Task: estimate the DFT (PBE) result for PbVCSn [P3m1].
Answer: average volume per atom 21.1 Å3/atom

Q: What does hybrid DFT (HSE06) give for Cd$_{3}$Mn$_{2}$Te$_{5}$ [R$\bar{3}$m] (spins alternating (10-10) planes)?
A: The calculated band gap is 0.00 eV.

Q: What does DFT (r2SCAN) give for SnPbSi6 [R3m]?
A: The calculated band gap is 0.00 eV.

Task: estimate the PBE+U result for Co$_{3}$TeF$_{12}$ [I4/mmm].
Answer: heat of formation -2.24 eV atom⁻¹

Q: What does DFT (LDA) give for LiMnSeTe [Cm] (+3% uniaxial strain along [100])?
A: The magnetic moment per atom is 0.00 μB per atom.

Task: estimate the DFT (PBEsol) result for PbZnS$_{2}$ [R$\bar{3}$m].
Answer: ρ$_{calc}$ 6.868 g cm⁻³, average nearest-neighbor distance ⟨d$_{NN}$⟩ 2.654 Å, length of lattice vector a 3.823 Å, c 19.30 Å and mean Zn-site bond distance (CN = 6) 2.567 Å

Task: estimate the DFT (PBEsol) result for CoCuAl$_{4}$O$_{8}$ [F$\bar{4}$3m].
Answer: heat of formation -2.37 eV atom⁻¹

Q: What does hybrid DFT (HSE06) give for a nanosheet of TiSn$_{2}$Se$_{6}$ (+1.5% uniaxial strain along a shortest lattice vector)?
A: The IP is 6.23 eV.

Task: estimate the PBE+D4 result for rock salt AlN (+1.6% biaxial strain in the (111) plane, other dimensions held).
Answer: calculated minimum direct band gap 5.206 eV
When AlN (F-43m) is measured, the smallest direct gap is 5.93 eV (film, spectroscopic ellipsometry).

Task: estimate the PBE+U result for Sr2ZrMnO6 [Fm-3m].
Answer: largest local spin magnetic moment μ$_{spin}$ 3.010 Bohr magnetons

Q: What does DFT (PBE) give for NdNiGe$_{4}$ [Cmmm]?
A: The heat of formation is -0.37 eV atom⁻¹.

Task: estimate the DFT (r2SCAN) result for alpha-CoSO$_{4}$.
Answer: softest optical mode frequency at q = 0 (negative if unstable) 114.3 cm-1

Q: What does DFT (PBE) give for Cs$_{3}$LuCl$_{3}$Br$_{3}$ [R3m] (at 1 GPa)?
A: The calculated band gap is 4.51 eV.

Task: estimate the PET-MAD-S 1.6 (machine-learned potential) result for Pb$_{3}$ZnSnS$_{5}$ [I4mm].
Answer: average volume per atom 25.4 Å3/atom

Task: estimate the DFT (LDA) result for PdPtCo2O4 [C2/m] (-2% biaxial strain in the (010) plane) (remark: doubtful).
Answer: strain energy 15.29 meV per atom

Task: estimate the PBE+D3(BJ) result for Ga2S2Se [P-3m1] (on the lattice of Al2S2Se).
Answer: softest optical mode frequency at q = 0 (negative if unstable) -141.6 cm-1

Task: estimate the DFT (PBE) result for Pt3Zn3Sn2 [Pm].
Answer: calculated band gap 0.00 eV

Q: What does rev-vdW-DF2 give for ZrSi$_{3}$C$_{2}$Ge$_{2}$ [P3m1]?
A: The length of lattice vector a is 3.170 Å, the c is 14.34 Å, the ρ$_{calc}$ is 4.587 g cm⁻³ and the average nearest-neighbor distance ⟨d$_{NN}$⟩ is 2.087 Å.

Q: What does DFT (PBEsol) give for BiTe$_{3}$ [R3m]?
A: The electronic density of states near the Fermi level (within about 0.2 eV) is 0.685 states/eV per atom and the mean carrier speed at the Fermi energy is 7.170 10⁵ m/s.

Q: What does GFN1-xTB (tight binding) give for 4H-SiC [P6$_{3}$mc] (+2.4% shear strain between [11-20] and [1-100])?
A: The calculated minimum direct band gap is 3.070 eV.
Measurements on unstrained SiC (3C, F-43m) find a smallest direct gap of 6.0 eV (298 K).

Q: What does DFT (LDA) give for PdNiSi$_{2}$ [Pmn2$_{1}$] (+3% uniaxial strain along [001])?
A: The electronic density of states near the Fermi level (within about 0.2 eV) is 0.276 states/eV per atom, the strain energy is 5.564 meV per atom and the uniaxial tensile stress (negative in compression) is 4.262 GPa.

Task: estimate the MS2 result for H$_{4}$MgO$_{2}$BrCl [Cm] (on the lattice of H4MnO2BrCl) (remark: doubtful).
Answer: harmonic average of the effective mass of holes over crystal directions 1.607 mₑ

Q: What does DFT (PBE) give for Al$_{8}$P$_{7}$As [R3m] (-1.5% biaxial strain in the (0001) plane)?
A: The average volume per atom is 20.7 Å3/atom.

Q: What does r2SCAN+D3(BJ) give for Sb$_{2}$S$_{3}$ [C2/m] (-3% biaxial strain in the (001) plane) (remark: doubtful)?
A: The static dielectric constant is 28.5.
Experiment gives unstrained Sb2S3 (Pnma) a static permittivity of 15 (in the basal plane).

Task: estimate the PET-MAD-S 1.6 (machine-learned potential) result for CsCl-type TiZn (-1.6% biaxial strain in the (001) plane).
Answer: strain energy 0.745 meV per atom and average in-plane stress (tensile positive) -0.336 GPa

Task: estimate the DFT (PBE) result for Hf$_{2}$ZrMoC$_{4}$ [C2/m].
Answer: shortest Hf–neighbor distance in the first coordination shell 2.285 Å and longest Hf–X distance (X = first-shell neighbor) 2.332 Å

Task: estimate the PET-OMat-S (machine-learned potential) result for Y3Sc3InN7 [R3m].
Answer: softest optical mode frequency at q = 0 (negative if unstable) 63.29 cm-1

Task: estimate the DFT (PBEsol) result for rhombohedral AgAlPt3O8 [R3m, #160] ((0001) plane strained biaxially by -1%).
Answer: out-of-plane strain ε$_{⊥}$ for the (0001) orientation 1.116 %

Task: estimate the LAK result for Ta$_{2}$Nb$_{2}$CN$_{3}$ [I4/mmm] (at 2.5 GPa).
Answer: electronic density of states near the Fermi level (within about 0.2 eV) 0.448 states/eV per atom

Task: estimate the DFT (PBEsol) result for Hf$_{3}$NbO$_{8}$ [P$\bar{4}$m2] (+2% biaxial strain in the (001) plane) (remark: doubtful: it includes the strain energy of another functional's geometry).
Answer: strain energy 35.82 meV per atom

Q: What does hybrid DFT (HSE06) give for Li$_{2}$Ga$_{2}$Se$_{3}$Te [P3m1]?
A: The calculated band gap is 0.00 eV.

Q: What does DFT (PBEsol) give for a sheet of CdI2?
A: The average nearest-neighbor distance ⟨d$_{NN}$⟩ is 2.975 Å, the separation of the outermost nuclei along the surface normal is 3.416 Å, the length of lattice vector a is 4.220 Å and the mean Cd-site bond distance (CN = 6) is 2.975 Å.